compound; symmetry; case; experiment; method; remark; ω_max(Γ) [cm-1]
Nb₂HfCN₂; P3m1, #156; -; -; PET-OMat-S (machine-learned potential); without LO-TO splitting; 597
ordered KAgSe₀.₅Te₀.₅; P4mm, #99; -; -; PBEsol; without LO-TO splitting; 142
Al₄WTi; Amm2, #38; -; -; PET-OMAD-S (machine-learned potential); without LO-TO splitting; 365
Hg₃S₂Se; P3m1, #156; -; -; Stillinger-Weber (force field); without LO-TO splitting; 343
Pb₂SnS₃; Immm, #71; -; -; PBEsol; without LO-TO splitting; 209
BiSbO₄; Cmmm, #65; +0.8% strain applied along the [001] axis; unstrained BiSbO4 (C2/c): highest zone-centre phonon = 783 cm⁻¹ (powder, Raman); PBE; without LO-TO splitting; 662
Pb₃C₂Ge; Imm2, #44; -; -; vdW-DF-C09; without LO-TO splitting; 467
Ga5AlN6; Cm; -; -; GFN1-xTB (tight binding); without LO-TO splitting; 517
PtTiSi; F-43m, #216; -1% strain applied along the [001] axis; -; PBE; without LO-TO splitting; 290
trigonal Te; -; +0.5% isotropic strain within the (10-10) plane; unstrained Te (crystalline tellurium (helical chains), P3121): highest zone-centre phonon = 144 cm⁻¹ (Raman spectroscopy); PBEsol+D3; without LO-TO splitting; 122
InS; R3m, #160; using the InSe cell parameters; unstrained InS (Pnnm): highest zone-centre phonon = 317.6 cm⁻¹ (single crystal, 300 K, Raman scattering); PBE+D4; without LO-TO splitting; 259
NiPdPtFe; Cmmm, #65; -; -; PET-OMat-S (machine-learned potential); without LO-TO splitting; 220
ScGaGe; P63/mmc; -; -; PET-OMAD-S (machine-learned potential); without LO-TO splitting; 246
wurtzite GaSb; -; +1% isotropic strain within the (0001) plane; unstrained GaSb (zinc blende, F-43m): highest zone-centre phonon = 225.6 cm⁻¹ (Raman scattering); r2SCAN; without LO-TO splitting; 223
ordered LiCl₀.₅Br₀.₅; P3m1, #156; -; -; optB88-vdW; without LO-TO splitting; 384
rhombohedral TiBaO₃; R3m, #160; -; highest zone-centre phonon = 522 cm⁻¹ (single crystal, Raman scattering); PBEsol; without LO-TO splitting; 518